Calculated properties

tetragonal Mg8Cu2AlZn [P422]
functional: PET-OMat-S (machine-learned potential)
G_VRH: 16.73 GPa
Young's modulus E in the Hill approximation: 45.11 GPa
highest zone-center phonon frequency of the computed cell: 293.9 1/cm
formation energy referenced to the I422 phases of Mg4CuZn and Mg4CuAl: 0.200 meV atom⁻¹
Poisson's ratio (Hill): 0.348

Mg4ZnO5 [I4/m]
functional: r2SCAN meta-GGA
remark: doubtful
harmonic mean of the directional hole effective masses: 2.270 m_0

tetragonal BaMn2SbAs [I4mm]
functional: DFT (PBEsol)
remark: not the ground state
formation energy per atom: -0.4 eV/atom

Ag4SiGeSe6 [Cm]
functional: DFT (PBEsol)
lowest optical-branch frequency at the BZ center (negative for an imaginary mode): 22.96 1/cm

trigonal SrMg2H6 [P-31m], -1.5% biaxial strain in the (11-20) plane
functional: HISS
remark: without LO-TO splitting
top zone-centre optical mode: 1395 1/cm

NaPSe2 [R3m]
functional: r2SCAN meta-GGA
formation energy per atom: -0.4 eV/atom

tetragonal In2AlNP2 [I-4m2]
functional: PET-OMAD-S (machine-learned potential)
c44: 50.90 GPa
Poisson's ratio (Hill): 0.299
calculated Vickers hardness (empirical relation): 6.145 GPa
longitudinal wave velocity of the polycrystalline aggregate: 5.572 km s⁻¹
v_t (polycrystal): 2.984 km s⁻¹
elastic Debye temperature θ_D: 364.7 K

Y3MoO6 [R-3]
functional: mBEEF
net spin moment: 0.3 μB/atom

tetragonal ZnS [I4/m]
functional: r2SCAN+D3(BJ)-ATM
calculated electronic band gap: 2.7 eV
experiment: ZnS (β, F-43m): band gap = 3.6 eV (0 K)

C49 TiSi2
functional: r2SCAN meta-GGA
cell length a: 3.528 Å
cell length b: 13.51 Å
cell length c: 3.564 Å
ρ: 4.066 g/cm3
mean nearest-neighbour distance: 2.489 Å
shortest Ti nearest-neighbour distance: 2.579 Å
experiment: density = 3.85 g/cm³ (C49, X-ray); TiSi2 (Cmcm): a = 3.55, b = 13.49, c = 3.55 Å (film, X-ray diffraction, on the paper's own axes)

orthorhombic Ag2SnGeTe4 [Fmm2]
functional: DFT (PBEsol)
bulk modulus B_0: 35 GPa

rhombohedral Na2HfSeO6 [R-3]
functional: r2SCAN meta-GGA
CBM effective mass: 0.52 m_0

tetragonal MgAg2SbS4 [I-42m]
functional: DFT (PBEsol)
calculated electronic band gap: 0.0 eV

NbMn4Cd [F-43m]
functional: r2SCAN meta-GGA
V/N: 17 Å^3/atom

tetragonal SnGeS4 [I-4], +1.5% biaxial strain in the (100) plane
functional: HSE06 hybrid DFT
V/N: 28 Å^3/atom

tetragonal BaAgZnAs2 [I-4m2]
functional: MS-B86bl
mean density of states in a window of roughly ±0.2 eV centred on E_F: 0.373 states/eV per atom